DFT results

When cubic erbium aluminum garnet (Er₃Al₅O₁₂) in #230 is calculated with B3LYP (remark: 4f levels left out), the computed E_gap is 6.78 eV.

We ran LDA on tetragonal Au₂Lu in #139 and found that its volume per atom is 18.7 Å^3/atom.

We ran r²SCAN on CaGa2O4 in Pna21 (on the r2SCAN+rVV10 structure) (remark: of the electrons alone, at long wavelengths) and found that its n is 1.82 and its birefringence is 0.0444. Experiment gives CaGa2O4 (phase not stated) a refractive index of 1.751 (at 589 nm, least principal value).

We ran r2SCAN+D4 on full-Heusler GaHfPd₂ and found that its net magnetic moment μ is 0.00 μB per atom.

When orthorhombic BaNaP₃O₉ in #19 is calculated with GGA-PBE, the volume per atom is 14.8 Å^3/atom. When BaNaP3O9 (P212121) is measured, the volume is 14.02 Å³/atom (diffraction).

We ran RPBE on orthorhombic ZnSb in Pbca and found that its vL is 3.58 km/s, its transverse sound velocity is 2.10 km/s and its θD is 232 K. When it is measured, the longitudinal speed of sound is 4.088 km/s (polycrystal, 295 K, ultrasonic pulse-echo), the transverse speed of sound is 2.25 km/s (at room temperature, from ultrasonic elastic constants) and the Debye temperature is 225 K (orthorhombic, 80 K).

When rock-salt vanadium nitride is calculated with GGA-PBE, the net magnetic moment μ is 0.00 μB per atom.

When neodymium aluminate perovskite in #167 is calculated with revPBE+D3 (remark: 4f levels left out), the computed E_gap is 4.40 eV.

When orthorhombic Ni₁₂LaB₆ in #36 is calculated with GGA-PBEsol, the Ni spin moment is 0.00 μ_B.

We ran HSEsol on chalcopyrite silver indium telluride and found that its computed Eg^dir is 0.96 eV. As measured, AgInTe2 (I-42d) has a smallest direct gap of 1.12 eV (300 K, absorption).

We ran revTPSS on triclinic Cs₂In₂Te₆O₁₆ in #2 and found that its formation enthalpy is -1.30 eV atom⁻¹.

When C14 Mn₂Hf in #194 is calculated with B3LYP, the volume per atom is 17.6 Å^3/atom. Measurements on Mn2Hf (P63/mmc) find a volume of 14.79 Å³/atom (diffraction).

When rock-salt tin telluride in #225 is calculated with RPBE (remark: negative for an imaginary frequency, so the structure is unstable in this method; without LO-TO splitting), the highest phonon wavenumber at q = 0 (without LO–TO splitting) is -55 cm-1. Experiment gives it a zone-centre TO phonon of 3.2 meV (rock salt, 4 K).

When NbMn2 in P63/mmc is calculated with optB86b-vdW, the volume per atom is 12.9 Å^3/atom.

We ran MACE-MPA-0 (a learned potential that was trained on PBE), at its own relaxed structure and not DFT's on tetragonal zinc arsenide (Zn₃As₂) in #137 and found that its volume per atom is 21.4 Å^3/atom. Experimentally, it has a volume of 20.33 Å³/atom (diffraction).

We ran MS2 on delafossite AgInO2 in R-3m and found that its formation enthalpy is -1.01 eV atom⁻¹.

When orthorhombic lead tetraborate (PbB₄O₇) in #31 is calculated with optB86b-vdW, the formation enthalpy is -2.39 eV atom⁻¹. When it is measured, the formation enthalpy is -2858 kJ/mol (298 K).

When L12 Cu₃Pt is calculated with revPBE+D3, the a is 3.643 Å. In experiments on it, a = 3.682 Å (ordered Cu3Au type).

We ran BLYP on lacunar spinel V₄GaS₈ in #216 and found that its a is 9.961 Å. As measured, it has a = 9.665 Å (295 K, synchrotron powder X-ray diffraction).

When IrS2 in Pnma is calculated with optB88-vdW, the formation enthalpy is -0.48 eV atom⁻¹. Experimentally, IrS2 (Pnma) has a formation enthalpy of -138 kJ/mol.

We ran GGA-PBEsol on 2H-gallium(II) sulfide (remark: of the electrons alone, at long wavelengths) and found that its n is 2.49 and its birefringence is 0.433. As measured, it has a refractive index of 2.715 (at 633 nm).

When CdI2-type cobalt(II) bromide is calculated with PBE+U, the static k value is 6.0.

When C11b molybdenum disilicide is calculated with r2SCAN+D4, the formation enthalpy is -0.52 eV atom⁻¹. As measured, it has a formation enthalpy of -31.48 kcal/mol (298 K).

When Li4GeS4 in Pnma is calculated with r²SCAN, the volume per atom is 18.7 Å^3/atom. In experiments on it, the volume is 18.59 Å³/atom (diffraction).

When cubic rubidium hexabromotellurate is calculated with HSE06+D3, the a is 10.613 Å. As measured, it has a = 10.713 Å (X-ray diffraction).

When AlH3 in R-3c is calculated with r2SCANh, the a is 4.433 Å and the c is 11.739 Å. Measurements on AlH3 (R-3c) find a = 4.449, c = 11.804 Å (powder).

We ran HSE06+D3 on orthorhombic silver sulfate in #70 and found that its a is 5.729 Å, its lattice parameter b is 10.505 Å and its c is 12.588 Å. Measurements on it find a = 5.796, b = 10.224, c = 12.667 Å (diffraction, on the paper's own axes).

We ran r²SCAN on hexagonal phosphorus pentoxide in #161 and found that its formation enthalpy is -2.03 eV atom⁻¹. Measurements on it find a formation enthalpy of -2984 kJ/mol (hexagonal, 298.15 K, relative to white P).

When Heusler FeCo₂Si is calculated with r²SCAN, the Co spin moment is 1.53 μ_B. Experiment gives FeCo2Si (Fm-3m) an ordered moment of 1.2 μB (L2_1 full Heusler, for Co, 300 K, XMCD at L2).

When orthorhombic beryllium silicon nitride in #33 is calculated with HSEsol, the orientation-averaged shear modulus G is 188 GPa, the polycrystalline elastic modulus E is 450 GPa, the effective isotropic Poisson ratio is 0.194, the second-order elastic constant C11 is 537 GPa, the second-order elastic constant C12 is 134 GPa and the second-order elastic constant C13 is 88.5 GPa.

We ran r2SCAN+D4 on layered lithium cobalt oxide in #166 and found that its a is 2.803 Å and its c is 13.880 Å. As measured, LiCoO2 (R-3m) has a = 2.817, c = 14.059 Å (powder).

When trigonal Zn₂CaN₂ in #164 is calculated with RPBE, the a is 3.509 Å and the c is 6.116 Å. Measurements on it find a = 3.464, c = 6.01 Å (powder X-ray diffraction).